Task: estimate the GGA-PBE result for YScGa2N4 [P4mm] (remark: doubtful: it includes the strain energy of another functional's geometry).
Answer: energy of formation -1.02 eV per atom

Q: What does GGA-PBEsol give for InTiAlP₃ [P3m1]?
A: The volume is 22.3 Å³ per atom.

Q: What does GGA-PBEsol give for YTlTe₂ [R3̄m] (remark: without LO-TO splitting)?
A: The top optical phonon is 175 cm⁻¹.

Task: estimate the MACE-MPA-0 (machine-learned potential) result for TiTaNbC₃ [I4mm] (remark: without LO-TO splitting).
Answer: top optical phonon 658 cm⁻¹

Task: estimate the GGA-PBE result for AlB2P3 [Imm2].
Answer: shear modulus (Hill average) 93.81 GPa, Young's modulus (Hill average) 225.0 GPa, highest zone-centre vibration of the computed cell 717.6 cm⁻¹, Poisson's ratio (Hill average) 0.199, Vickers hardness (empirical estimate) 14.16 GPa and longitudinal speed of sound in a polycrystal 9.589 km/s

Task: estimate the HSE06@PBE result for Tl₂SiF₆ [Fm3̄m] (in the unit cell of K₂SiF₆).
Answer: theoretical band gap 5.73 eV

Q: What does LDA give for ceria (CeO2) [Fm-3m] (+1.5% biaxial strain in the (001) plane) (remark: doubtful)?
A: The mean electron mass is 3.44 electron masses.

Q: What does GGA-PBEsol give for ordered Ga₀.₅Al₀.₅Sb [P4̄m2] (under biaxial strain of +1.5% in the (001) plane)?
A: The energy relative to the unstrained cell is 3.138 meV/atom and the mean in-plane stress, positive in tension is 1.174 GPa.

Task: estimate the GGA-PBEsol result for cubic K₃Bi (in the unit cell of K₃Sb).
Answer: theoretical band gap 0.42 eV

Task: estimate the PET-MAD-S 1.6 (machine-learned potential) result for K₄ZnAs₂ [R3̄m] (under biaxial strain of +2% in the (0001) plane, other dimensions fixed) (remark: without LO-TO splitting).
Answer: top optical phonon 331 cm⁻¹

Measurements on KLaS2 (R-3m) find a volume of 28.79 Å³/atom (300 K, diffraction).
Q: What does rSCAN give for KLaS₂ [R3̄m]?
A: The volume is 29.0 Å³ per atom.

Experimentally, RuAl (Pm-3m) at ambient pressure has a bulk modulus of 208 GPa.
Q: What does GGA-PBEsol give for B2 RuAl [Pm-3m] (at 3 GPa)?
A: The bulk modulus is 234 GPa.

Task: estimate the GGA-PBEsol result for calcite (CaCO₃) (pressure: 20 GPa).
Answer: hole mass (harmonic mean over directions) 2.168 m_e

Experiment gives MgSe (Fm-3m) a density of 4.2 g/cm³ (rock salt) and a = 5.46 Å (rock salt, 300 K, X-ray diffraction).
Task: estimate the GGA-PBEsol result for B1 MgSe.
Answer: density 4.239 g/cm³, mean distance to the nearest neighbour 2.725 Å, lattice constant a 5.450 Å and mean distance from the Mg site to its 6 nearest neighbours 2.725 Å

Task: estimate the MACE-MPA-0 (machine-learned potential) result for Ru4TiAl3 [Im-3m].
Answer: volume 13.9 Å³ per atom

Q: What does GGA-PBEsol give for AgRh [P4/mmm]?
A: The net moment is 0.30 μB per atom.